Task: estimate the DFT (r2SCAN) result for Ba3CaTa2O9 (P-3m1, #164) (+4.5% [1-100]/[11-20] shear strain).
Answer: calculated VBM–CBM gap 3.80 eV

Task: estimate the HSE06+D3(BJ) result for ZrSnS2Te2 (P3m1) (-1.5% uniaxial strain along [11-20]).
Answer: calculated VBM–CBM gap 0.00 eV

Q: What does hybrid DFT (HSE06) give for MgTe (Fm-3m, #225)?
A: The calculated VBM–CBM gap is 1.04 eV.
Measurements on MgTe (zincblende, F-43m) find a band gap of 3.4 eV (direct, low temperature).

Task: estimate the HISS result for hcp In (P63/mmc).
Answer: calculated VBM–CBM gap 0.00 eV
Measurements on In (I4/mmm) find a band gap of 0 eV (a metal, no gap).

Q: What does GW (G0W0@r2SCAN) give for NaHS (I4/m, #87)?
A: The calculated VBM–CBM gap is 5.03 eV.

Task: estimate the hybrid DFT (HSE06) result for ScTlSSe (P-6m2, #187).
Answer: calculated VBM–CBM gap 1.28 eV

Q: What does PBE0 give for AlInP2 (Pmn21, #31)?
A: The calculated VBM–CBM gap is 2.96 eV.
In the lab, Al0.5In0.5P (alloy, F-43m) shows a smallest direct gap of 2.69 eV (film, 5 K).

Q: What does M08-SO give for CsRbK4Te2H2 (I4/mmm) (-4.5% uniaxial strain along [110])?
A: The calculated VBM–CBM gap is 4.61 eV.